Computed values

Compound; Symmetry; Functional; Thermal expansion at 300 K (a) [ppm/K]; Thermal expansion at 300 K (b) [ppm/K]; Thermal expansion at 300 K (c) [ppm/K]; experiment
MgCdGe2P4; I-4; r²SCAN; 7.0; 7.0; 1.8; -
MnFe2Sn3; Cmmm; r²SCAN; 15.9; 19.5; 17.2; -
Ti2ZnN MAX phase; -; r²SCAN; 6.4; 6.4; 11.8; -
orthorhombic Ge2 Sc1; Cmcm; r²SCAN; 17.0; 12.7; 12.7; -
tetragonal Ag3 Al1 Ga2 Se6; I-4; r²SCAN; 12.5; 12.5; -6.5; -
hexagonal Ir3 Zr5; P6_3/mcm; r²SCAN; 6.6; 6.6; 18.8; -
rhombohedral O1 Zr3; R32; r²SCAN; 6.2; 6.2; 9.0; -
BaTeS3; Pnma; r2SCAN+rVV10; 30.0; 17.5; 13.0; -
hübnerite (MnWO4); -; r2SCAN+U; 9.2; 8.1; 6.1; linear thermal expansion coefficient = 7.7 10⁻⁶/K
triclinic Mg1 O7 S2; P-1; r²SCAN; 8.6; -1.0; 16.8; -
rhombohedral B6 Co12 Y1; R-3m; r²SCAN; 11.2; 11.2; 5.3; -
forsterite (Mg2SiO4); Pnma; r²SCAN; 10.3; 10.4; 7.1; linear thermal expansion coefficient = 10.6 10⁻⁶/K (forsterite, ceramic, 293 to 1273 K), linear thermal expansion coefficient = 6 10⁻⁶/K (along c, 298 K, powder XRD)
3R-MoS2; -; r2SCAN+rVV10; 6.0; 6.0; 10.5; MoS2 (hexagonal, P63/mmc): linear thermal expansion coefficient = 1.9 10⁻⁶/K (in the basal plane, 300 to 1000 K), linear thermal expansion coefficient = 8.65 10⁻⁶/K (along c, 300 to 1000 K)
Ca2SnO4; Pbam; r²SCAN; 9.8; 10.3; 8.9; -
kesterite-type Cu2ZnSnS4; -; r²SCAN; 10.0; 10.0; 9.5; -
alpha-Zr; P6_3/mmc; r²SCAN; 5.5; 5.5; 7.2; linear thermal expansion coefficient = 5.7 10⁻⁶/K (α, single crystal, in the basal plane), linear thermal expansion coefficient = 6.389 10⁻⁶/K (along c, 293 K)